With GFN1-xTB (tight binding), we obtain for PbSi4C3Ge2 (space group R3m) (pressurized to 6 GPa) a computed band gap of 0.00 eV. Calculations on PbTiN2 (space group R-3m) with DFT-PBE yield a density of 8.886 g/cm³, a mean distance to the nearest neighbour of 2.265 Å, a lattice constant a of 3.194 Å, a lattice constant c of 17.97 Å and a mean distance from the Pb site to its 6 nearest neighbours of 2.666 Å. Calculations on ordered TiSi0.5Ge0.5 (space group Pmmm) with DFT-PBE yield a longest distance from Si to its first shell of neighbours of 2.922 Å. Calculations on SnI2 (tin(II) iodide) (space group Pnma) with PBE0@PBE yield a computed band gap of 3.11 eV. When SnI2 (C2/m) is measured, the band gap is 2.4 eV. With DFT-PBE, we obtain for CuAu-ordered GaP0.5As0.5 ((001) plane strained biaxially by -0.5%) a lowest optical phonon at the zone centre (negative if imaginary) of 87.87 cm⁻¹. Calculations on L12 FePt3 (space group Pm-3m) with DFT-PBEsol (remark: not the ground state; without LO-TO splitting) yield a top optical phonon of 195 cm⁻¹. Calculations on Sc4In3N7 (space group R-3m) ((0001) plane strained biaxially by -1%) with PET-OMAD-S (machine-learned potential) yield a volume of 11.6 Å³ per atom. Calculations on layered perovskite distrontium ruthenate (space group I4/mmm) with DFT-PBEsol yield a volume of 13.3 Å³ per atom. Experiment gives Sr2RuO4 (I4/mmm) a volume of 13.64 Å³/atom (diffraction). With mBJ, we obtain for Sr2HfSnO6 (space group P4/mmm) (at 5 GPa) a hole mass (harmonic mean over directions) of 1.691 m_e. With PET-OMAD-S (machine-learned potential), we obtain for SnSi3 (space group R3m) (+1.5% uniaxial strain along [11-20], other dimensions held) an energy relative to the unstrained cell of 1.875 meV/atom and a uniaxial stress, positive in tension of 1.725 GPa. Calculations on NbTaCSi (space group R3m) (pressurized to 10 GPa) with DFT (LDA) yield a density of states within about 0.2 eV of the Fermi level of 0.651 states/eV per atom and a mean Fermi velocity of 4.970 10⁵ m/s. With PBE+D3(BJ), we obtain for Cd2ZnCl6 (space group P-3m1) (+3% uniaxial strain parallel to [11-20]) an energy relative to the unstrained cell of 2.139 meV/atom and a uniaxial stress, positive in tension of 0.979 GPa. With TPSS, we obtain for marcasite-type ruthenium diphosphide (space group Pnnm) (under uniaxial strain of +3% in the [100] direction, other dimensions fixed) a hole mass (harmonic mean over directions) of 0.254 m_e. Calculations on SnSi3CGe3 (space group Pmm2) with LAK yield a density of states within about 0.2 eV of the Fermi level of 0.077 states/eV per atom. With DFT-r2SCAN, we obtain for TiPt2CoSi4 (space group Pm) (-0.75% uniaxial strain parallel to [010]) a density of states within about 0.2 eV of the Fermi level of 0.314 states/eV per atom. With DFT-PBEsol, we obtain for ordered K0.5Li0.5TaS3 (space group R3) a computed smallest direct gap of 0.723 eV. Calculations on Y3Si6N11 (space group P4bm) (-1% biaxial strain in the (001) plane) with DFT-PBEsol yield a volume of 11.7 Å³ per atom. With PET-OMAD-S (machine-learned potential), we obtain for Cd2AsCl (space group R3m) (+2.4% biaxial strain in (0001), no Poisson relaxation) a lowest optical phonon at the zone centre (negative if imaginary) of 17.48 cm⁻¹. Calculations on a sheet of ZrSn2S5Se with DFT-PBE yield an electron affinity of 5.77 eV. With GLLB-SC, we obtain for CuGaI4 (space group I-4) ((001) plane strained biaxially by +2.25%) a hole mass (harmonic mean over directions) of 0.718 m_e. With PBE+D3, we obtain for ordered HgSe0.25Te0.75 (space group P-43m) (-2.4% uniaxial strain parallel to [111]) a volume of 33.5 Å³ per atom. With PET-MAD-S 1.6 (machine-learned potential), we obtain for Cr3Co3Ir2 (space group P-6m2) ((0001) plane strained biaxially by +1.6%) an energy relative to the unstrained cell of 7.217 meV/atom and a mean in-plane stress, positive in tension of 5.900 GPa. With DFT (LDA), we obtain for an isolated sheet of CrGaBr6 a net moment of 0.38 μB per atom. Calculations on AuMnC2O6 (space group R-3) (pressurized to 10 GPa) with PW91 yield a volume of 10.2 Å³ per atom.